Simulation summary

rhombohedral ordered Cd0.5Hg0.5Te(11-20) surface [#160], t_film = 9.4 Å by PBE -> ionisation energy 5.14 eV
ZB InP(110) surface, t_film = 4.2 Å by HSE06@PBE -> ionisation energy 5.82 eV; vs measured: ionisation energy = 5.69 eV ((110) face, photoelectric threshold)
GeSi5 [I-4m2], (100) surface, 5.8 Å film, hydrogen-capped by PBE -> ionisation energy 4.73 eV
Sc2F3Br3, tellurium substituting for bromine in a sheet, 1/12 substitution by r²SCAN+rVV10 (remark: doubtful) -> ionisation energy 5.52 eV
In3P2Sb [I-4m2], (100) surface, 6.5 Å film by HSE06 -> ionisation energy 5.04 eV
SnO2, (001) slab, thickness of about 8 Å, with substitution of the outermost Sn by Si by RPBE -> ionisation energy 7.69 eV
ferroelectric orthorhombic ZrO2(100) surface, t_film = 7.9 Å by LDA -> ionisation energy 7.73 eV
CaF2 [Fm-3m], (111) surface, 9.2 Å film by PBE -> ionisation energy 8.06 eV; vs measured: CaF2 (Fm-3m): ionisation energy = 11.96 eV (printed as work function, Fermi energy plus half the gap)
rhombohedral ZnCdSSe(11-20) surface [#160], t_film = 12.0 Å by HSE06@PBE -> ionisation energy 6.25 eV
BiInBr6, ultrathin sheet by LAK -> ionisation energy 7.45 eV
tetragonal GaTlSe2(100) surface [#140], t_film = 11.7 Å by LDA -> ionisation energy 5.67 eV
SrCa2F6 [P-3m1], (10-10) surface, 13.6 Å film by HSE06@PBE -> ionisation energy 8.88 eV
monoclinic Li4GeSiS6(010) surface [#8], t_film = 11.8 Å by PBE+D3 -> ionisation energy 6.05 eV
rhombohedral Al3In2As4Sb(11-20) surface [#160], t_film = 4.2 Å by LDA -> ionisation energy 5.45 eV
monoclinic Bi2Sb2Se3Te3(010) surface [#8], t_film = 4.2 Å by PBEsol -> ionisation energy 4.76 eV
zinc-blende ZnSe [F-43m], (110) surface, 18.3 Å film by PBEsol+D3(BJ) -> ionisation energy 5.71 eV; vs measured: ionisation energy = 6.82 eV ((110) face)